{"formula": "half-Heusler ErNiSb", "case": "-0.75% biaxial strain in the (001) plane", "xc": "r2SCAN", "total magnetic moment per atom [μ_B/atom]": 1.00}
{"formula": "rhombohedral BiLi2NbO6", "sg": "R3, no. 146", "xc": "PBEsol", "elastic tensor component C33 [GPa]": 103.1, "elastic tensor component C44 [GPa]": 16.87, "Poisson's ratio νH in the Hill approximation": 0.319, "longitudinal acoustic velocity (polycrystalline average) [km/s]": 4.327, "transverse elastic wave velocity in the polycrystal [km/s]": 2.230, "Debye temperature from elastic constants [K]": 326.6}
{"formula": "monoclinic N6VZr5", "sg": "C2/m, no. 12", "xc": "PBE", "N(E) within ~0.4 eV of EF [states/eV per atom]": 0.363, "electron spin polarization in an energy window around EF [%]": 9.01, "maximum local spin moment [Bohr magnetons]": 1.458}
{"formula": "rhombohedral ordered Ge0.9Si0.1", "sg": "R3m, no. 160", "case": "-1.5% biaxial strain in the (10-10) plane", "xc": "PET-MAD-S 1.6 (machine-learned potential)", "V/N [Å³/atom]": 22.2}
{"formula": "monoclinic ordered Ga0.75Al0.25P0.25As0.75", "sg": "Pm, no. 6", "xc": "PBEsol", "frequency of the lowest Γ-point optical mode (negative values denote imaginary frequencies) [cm⁻¹]": 72.32}
{"formula": "tetragonal ordered Hf0.25Zr0.75O2", "sg": "P-42m, no. 111", "xc": "PBE", "E_form [eV per atom]": -3.45}
{"formula": "monoclinic Ge4O8SnW", "sg": "P2/m, no. 10", "xc": "PBEsol", "V/N [Å³/atom]": 13.6}
{"formula": "IrO2", "sg": "P42/mnm", "case": "-3% uniaxial strain along [110], other dimensions held", "xc": "PBEsol", "frequency of the lowest Γ-point optical mode (negative values denote imaginary frequencies) [cm⁻¹]": 154.8}
{"formula": "tetragonal CrLi2Te2", "sg": "P-4m2, no. 115", "xc": "rSCAN", "total magnetic moment per atom [μ_B/atom]": 0.80}
{"formula": "Ti2N", "sg": "P-3m1", "case": "on the lattice of Ti2O", "xc": "PBE", "N(E) within ~0.2 eV of EF [states/eV per atom]": 1.049, "mean Fermi velocity ⟨vF⟩ [10⁵ m/s]": 2.145}
{"formula": "cubic ordered Ge0.5Si0.5O2", "sg": "F-43m, no. 216", "xc": "SevenNet-l3i5 (machine-learned potential)", "E_form [eV per atom]": -2.14}
{"formula": "rock-salt hafnium(III) nitride", "sg": "Fm-3m, no. 225", "xc": "LDA", "elastic tensor component C44 [GPa]": 126.4, "Poisson's ratio νH in the Hill approximation": 0.261, "longitudinal acoustic velocity (polycrystalline average) [km/s]": 6.160, "transverse elastic wave velocity in the polycrystal [km/s]": 3.505, "Debye temperature from elastic constants [K]": 519.5, "experimental value": "C44 150 GPa (rock salt), Poisson's ratio 0.25 (cubic), Debye temperature 421 K (B1, calorimetric, computed per mole of metal atoms only, low-temperature specific heat)"}
{"formula": "zinc-blende Si0.5Ge0.5", "xc": "r2SCAN", "V/N [Å³/atom]": 21.5}
{"formula": "Li4Co3OF8", "sg": "Cm", "case": "+2% biaxial strain in the (100) plane", "xc": "r2SCAN", "calculated electronic band gap [eV]": 1.34}
{"formula": "orthorhombic AsBiP2Sn5Zn", "sg": "Amm2, no. 38", "xc": "PET-MAD-S 1.6 (machine-learned potential)", "frequency of the lowest Γ-point optical mode (negative values denote imaginary frequencies) [cm⁻¹]": -58.59}
{"formula": "Ge3C", "sg": "P3m1", "xc": "r2SCAN+D3(BJ)", "E_form [eV per atom]": 0.53}
{"formula": "In2NAs", "sg": "P3m1", "case": "+0.75% biaxial strain in the (0001) plane", "xc": "PET-OMat-S (machine-learned potential)", "strain-induced change in total energy [meV atom⁻¹]": 0.770, "mean biaxial stress (tension positive) [GPa]": 0.743}
{"formula": "tetragonal ordered Cd0.5Hg0.5S", "sg": "P-4m2, no. 115", "case": "on the lattice of CdHgSe2", "xc": "PET-OMat-S (machine-learned potential)", "elastic tensor component C44 [GPa]": 19.50, "Poisson's ratio νH in the Hill approximation": 0.244, "longitudinal acoustic velocity (polycrystalline average) [km/s]": 2.951, "transverse elastic wave velocity in the polycrystal [km/s]": 1.717, "Debye temperature from elastic constants [K]": 181.8}
{"formula": "hexagonal Hf3N8Si3", "sg": "P-6, no. 174", "xc": "PBEsol", "frequency of the lowest Γ-point optical mode (negative values denote imaginary frequencies) [cm⁻¹]": -92.77, "ε∞ (isotropic average)": 5.613, "directionally averaged long-wavelength refractive index": 2.369, "optical birefringence (extraordinary minus ordinary)": 0.065}
{"formula": "Ta4Co7Cu", "sg": "C2/m", "xc": "MACE-MPA-0 (machine-learned potential)", "incompressibility [GPa]": 231}
{"formula": "wurtzite lithium chloride", "case": "+1.5% shear strain between [0001] and [11-20]", "xc": "GW (G0W0@PBE)", "calculated minimum direct energy gap [eV]": 8.908, "experimental value": "unstrained LiCl (Fm-3m): band gap 9.4 eV"}
{"formula": "hexagonal manganese diboride", "sg": "P6/mmm, no. 191", "case": "on the lattice of TiB2", "xc": "PBEsol", "N(E) within ~0.2 eV of EF [states/eV per atom]": 0.561, "mean Fermi velocity ⟨vF⟩ [10⁵ m/s]": 3.239, "electron spin polarization in an energy window around EF [%]": 10.92, "maximum local spin moment [Bohr magnetons]": 2.209, "experimental value": "unstrained MnB2 (P6/mmm): ordered moment 2.6 μB (for Mn, 77 K)"}
{"formula": "low quartz (silicon(IV) oxide)", "xc": "CHGNet 0.3.0 (machine-learned potential)", "incompressibility [GPa]": 45, "experimental value": "bulk modulus 38 GPa (quartz, 300 K)"}
{"formula": "gamma-trigermanium tetranitride", "sg": "Fd-3m, no. 227", "case": "+0.75% biaxial strain in the (001) plane", "xc": "PBEsol", "calculated electronic band gap [eV]": 1.99}
{"formula": "monoclinic PtSnTe4", "sg": "P2/m, no. 10", "case": "+1% uniaxial strain along [010]", "xc": "PBE+D3(BJ)", "V/N [Å³/atom]": 27.0}
{"formula": "monoclinic Li2O2V", "sg": "C2/m, no. 12", "xc": "CHGNet 0.3.0 (machine-learned potential)", "remark": "doubtful", "V/N [Å³/atom]": 9.3}
{"formula": "Ge2SeTe", "sg": "Cm", "case": "Cm order with 56% unlike pairs", "xc": "PBEsol", "energy relative to the Cm ordering with 39% unlike pairs [meV atom⁻¹]": -0.206}
{"formula": "cubic AlNb6Sb", "sg": "Pm-3, no. 200", "xc": "PBE", "lattice parameter along the a axis [Å]": 5.248, "theoretical density [g/cc]": 8.115, "avg. NN distance rNN [Å]": 2.657}
{"formula": "LiBiCr4O8", "sg": "I-4m2", "case": "+2.4% uniaxial strain along [100]", "xc": "PBEsol", "total magnetic moment per atom [μ_B/atom]": 0.00}
{"formula": "AgBiClP", "case": "2D form, +2% biaxial strain in its plane", "xc": "r2SCAN", "avg. NN distance rNN [Å]": 2.639, "height difference Δz between the highest and lowest atoms [Å]": 4.370, "shortest center-to-vertex distance in the Bi coordination polyhedron [Å]": 2.728, "maximum first-shell bond length around bismuth [Å]": 2.728}
{"formula": "rhombohedral ordered Ga0.5Al0.5N", "sg": "R-3m, no. 166", "case": "on the lattice of ScAlN2", "xc": "PET-MAD-S 1.6+D3(BJ) (machine-learned potential)", "frequency of the lowest Γ-point optical mode (negative values denote imaginary frequencies) [cm⁻¹]": 138.3}
{"formula": "hexagonal Co3GaNb2", "sg": "P63/mmc, no. 194", "xc": "PBEsol", "N(E) within ~0.4 eV of EF [states/eV per atom]": 1.293}